crystal & space group & system & functional & remark & result & experimental value \\
\hline
SnGe$_3$Si$_8$ & P3m1, no. 156 & neutral germanium monovacancy (VGe) (site 1 of 3), 36-atom supercell & PBE & - & average outward displacement of the defect's nearest neighbors -0.313 Å; maximum atomic displacement in the host lattice 0.338 Å & - \\
Au$_2$PbP$_2$ & Cmcm, no. 63 & neutral phosphorus monovacancy (VP), 30-atom supercell, referenced to the pure elements & PET-MAD-S 1.6 (machine-learned potential) & - & ΔE$_f$ 2.1 eV & - \\
CuAl7 & Pmmm & (110) surface, 11.4 Å film & MACE-MPA-0 (machine-learned potential) & - & γ$_{surf}$ 0.7 J m⁻² & - \\
GaAl$_2$N$_3$ & P3m1, no. 156 & neutral gallium on the aluminum site (GaAl) (site 1 of 2), 24-atom supercell, referenced to the pure elements & SevenNet-l3i5 (machine-learned potential) & - & ΔE$_f$ 1.8 eV & - \\
Ge$_5$Si$_3$C$_2$ & R3m, no. 160 & (11$\bar{2}$0) facet, 7.2 Å thick film & PBEsol & - & γ$_{surf}$ 0.8 J m⁻² & - \\
Sb$_2$SeTe$_2$ & R$\bar{3}$m, no. 166 & - & r2SCAN+D4 & - & calculated bandgap energy 0.3 eV & Sb2SeTe2 (alloy, R-3m): band gap = 0.38 eV (4.2 K, infrared transmission) \\
CoSbS & P2$_1$3, no. 198 & neutral sulfur on the cobalt site (SCo), 24-atom supercell & PBE & doubtful: the moment doesn't fit the electron count, so bands are partly filled on this k-mesh & net spin magnetic moment per cell 0.774 Bohr magnetons; highest spin magnetic moment among all atomic sites 0.121 Bohr magnetons & - \\
Ti$_2$GeSi$_3$ & C222, no. 21 & - & r2SCAN & - & DOS within ~0.4 eV of E$_F$ 0.327 states/eV per atom & - \\
PtSe$_2$ & - & sheet & PBEsol & - & ionisation energy 5.7 eV & - \\
WMoSi$_4$ & Cmmm, no. 65 & (010) facet, 11.7 Å thick film & vdW-DF-cx & - & work function 4.6 eV & - \\
HfZr$_2$TiNbN$_5$ & Imm2, no. 44 & - & r2SCAN & - & average volume per atom 11 Å³/atom & - \\
TiAu4 & I4/m & Ta substituting for Ti, 16.7% Ta & LDA & doubtful & DOS within ~0.4 eV of E$_F$ 0.531 states/eV per atom & - \\
HfSiO4 & P-421m & (100) surface, 4.5 Å film & PBEsol & - & ionisation energy 8.2 eV & - \\
Ga$_3$N$_2$As & P3m1, no. 156 & sulfur at the nitrogen position (SN) (site 1 of 2), substituted fraction x = 1/8 & r2SCAN & - & DOS within ~0.4 eV of E$_F$ 0.112 states/eV per atom & - \\
B1 PbS & - & gold at the lead position (AuPb), 6.25% Au-doped & AM05 & - & calculated largest eigenvalue gap in the neighborhood of the Fermi level 0.378 eV; calculated electronic gap between occupied and empty levels 0.000 eV & undoped PbS (NaCl type, Fm-3m): band gap = 0.42 eV \\
RbSn2AsBr2 & P-6m2 & neutral Rb interstitial, 24-atom cell, from the pure elements & PBE & - & ΔE$_f$ -0.4 eV & - \\
PtMo3Te2Se6 & Pm & - & rVV10 & - & crystal density 7.269 g/cc; ⟨d$_{NN}$⟩ 2.603 Å; lattice parameter a 6.021 Å; b 3.439 Å; unit cell dimension c 13.37 Å; conventional unit cell angle β 90.25 ° & - \\
NbWS2Se2 & P3m1 & neutral Se vacancy (next to 3 W), 24-atom cell, from the pure elements & vdW-DF-cx & doubtful: it includes the strain energy of another functional's geometry & ΔE$_f$ 3.3 eV & - \\
GaAlAsBi & R3m, no. 160 & (11$\bar{2}$0) facet, 10.8 Å thick film & LDA & doubtful: it includes the strain energy of another functional's geometry & γ$_{surf}$ 0.5 J m⁻² & - \\
WZ InP & - & neutral phosphorus on the indium site (PIn), 36-site supercell, μ_P at the P-rich limit & MACE-MPA-0+D3(BJ) (machine-learned potential) & - & ΔE$_f$ 1.1 eV & - \\
anatase TiO$_2$ & - & - & PBEsol & - & ε$_s$ 48 & static permittivity = 31 (anatase, 298 K, at 1 MHz) \\
α-PbF2 & Pnma & (010) surface, 9.6 Å film & PBEsol & - & γ$_{surf}$ 0.3 J m⁻² & - \\
Li2AgAl & F-43m & (110) surface, 4.4 Å film & PBE & doubtful: it includes the strain energy of another functional's geometry & γ$_{surf}$ 0.8 J m⁻² & - \\
PrZn$_3$Si$_2$ & P6/mmm, no. 191 & - & PET-OMat-S (machine-learned potential) & - & average volume per atom 18 Å³/atom & - \\